Computed values

Ta-W compound TaW2 in I4/mmm by DFT-PBEsol → volume 16.1 Å³/atom
Ga7AlP8 in P-4m2 by GFN1-xTB (tight binding) → volume 22.4 Å³/atom
zirconium molybdenum sulfide ZrMoS4 in P-6m2 by PET-MAD-S 1.6 (machine-learned potential) (remark: doubtful: it includes the strain energy of another functional's geometry) → formation energy -1.22 eV/atom
scandium gallium aluminum nitride ScGaAl4N6 in Cm by DFT-PBEsol → formation energy -1.37 eV/atom
Li2SrTa2S7 in I4/mmm by PET-MAD-S 1.6 (machine-learned potential) → volume 20.1 Å³/atom
TaSbO5 in Pm, +1.6% biaxial strain parallel to (100) by GW (G0W0@PBE) → theoretical smallest direct gap 3.584 eV
potassium lanthanum zirconium oxide KLaZr2O6 in Amm2 by DFT-PBEsol → formation energy -3.26 eV/atom
AgAu3Cu2Sn2 in Pm, +1.5% biaxial strain in the (001) plane by DFT-PBE → volume 18.8 Å³/atom
ordered AlSb0.5As0.5 in P-4m2 by PET-OMat-S (machine-learned potential) → bulk modulus 57 GPa
magnesium manganese sulfide MgMn4S6 in R-3 by TPSS (remark: doubtful: it includes the strain energy of another functional's geometry) → formation energy -0.75 eV/atom
Nb5N6 in P63/mcm, -1.5% biaxial strain in the (11-20) plane by PET-OMat-S (machine-learned potential) → energy relative to the unstrained cell 8.370 meV/atom, mean in-plane stress, positive in tension -7.990 GPa
tungsten telluride WTe2, freestanding sheet by LAK → mean in-plane Young's modulus of the sheet 84.40 N/m
Si4Ge3C in P-43m, +2% biaxial strain parallel to (111) by LDA+SOC → theoretical band gap 0.00 eV
BeLi2SiO4 in C2221 by SevenNet-0 (machine-learned potential) → volume 9.3 Å³/atom [experimental value: BeLi2SiO4 (Pc): volume = 8.88 Å³/atom (diffraction)]
Sn2Zn4SiGeN8 in P1, -2% biaxial strain parallel to (001) by PBE0@PBE → theoretical band gap 3.20 eV
aluminum arsenide AlAs, cell parameters taken from AlP by DFT-PBE → theoretical band gap 1.44 eV [experimental value: unstrained AlAs (zinc blende, F-43m): band gap = 2.15 eV (300 K, indirect)]
Nb3GeS4O in P-6m2 by DFT-PBEsol → density of states within about 0.2 eV of the Fermi level 0.456 states/eV per atom
ordered In0.25Ga0.75Te in P3m1 by r2SCAN+rVV10+SOC → volume 31.6 Å³/atom
O1-NiO2 by PBE+D3(BJ) (remark: doubtful) → static dielectric constant 15.6
Rb2PdC2 in P-3m1, on the lattice of K2PdC2 by DFT-PBEsol → electron effective mass 0.43 m_e
KCdI2Br in P4/mmm by SevenNet-0 (machine-learned potential) → volume 39.8 Å³/atom
SnSiC2 in P3m1 by PET-OMAD-S (machine-learned potential) (remark: without LO-TO splitting) → highest zone-center phonon 827 cm-1
AgCu4NiSn2 in R3m by WC → density of states within about 0.2 eV of the Fermi level 0.312 states/eV per atom
ordered Ge0.5Si2.5N4 in Pm, -2.4% biaxial strain parallel to (010) by DFT (LDA) → mean in-plane stress, positive in tension -13.39 GPa
europium lanthanum boride EuLaB12 in P4/mmm by PBE+U → volume 10.3 Å³/atom
MgZnO2 in R-3m by DFT-PBEsol → volume 9.6 Å³/atom
manganese cadmium selenide Mn5CdSe in P4/mmm, +1.6% biaxial strain parallel to (001) by DFT-PBEsol → volume 14.4 Å³/atom
rubidium vanadium nickel oxide RbVNiO6 in Imma by DFT-r2SCAN → magnetic moment 0.07 μB/atom
Fe in Fm-3m by DFT-PBEsol (remark: doubtful) → elastic constant C12 220.4 GPa, largest spin moment on one atom 0.416 μB, Poisson's ratio (Hill average) 0.238, longitudinal speed of sound in a polycrystal 7.655 km/s [experimental value: Fe (Im-3m): longitudinal speed of sound = 5.85 km/s (polycrystal, 293 K); Fe (α): Poisson's ratio = 0.29 (298 K, isotropic solid); Fe (γ (fcc)): ordered moment = 0.7 μB (for Fe, precipitates in fcc copper, 1.5-4.6 K, neutron diffraction)]
8H-ZnS, +2.4% biaxial strain parallel to (0001) by DFT-PBE → hole mass (harmonic mean over directions) 0.385 m_e [experimental value: unstrained ZnS (phase not stated): hole mass = 0.59 m_e]
ordered In0.25Ga0.75Se in Cm by GLLB-SC → hole mass (harmonic mean over directions) 0.294 m_e
Ag2NaPS4 in I-42m by PET-OMat-S (machine-learned potential) (remark: without LO-TO splitting) → highest zone-center phonon 490 cm-1